Simulation summary

compound & space group & system & method & computed minimum vertical band gap [eV] & experiment \\
\hline
La2O3 & No. 164 & under 8 GPa pressure & HSE06 & 5.433 & La2O3 (C-form, Ia-3): optical gap 5.6 eV (film, onset of strong absorption, UV absorption edge) \\
As2CsKO4 & No. 5 & at the lattice parameters of CsKSb2O4 & r²SCAN+D3(BJ) & 2.883 & - \\
ordered Ga0.875Al0.125P & No. 160 & - & SCAN+rVV10 & 1.982 & - \\
B3 MgTe & - & strained +4.5% in shear between [001] and [110] & HSE06 & 3.113 & unstrained MgTe (F-43m): band gap 3.5 eV (quoted in the Experimental column of Table 1) \\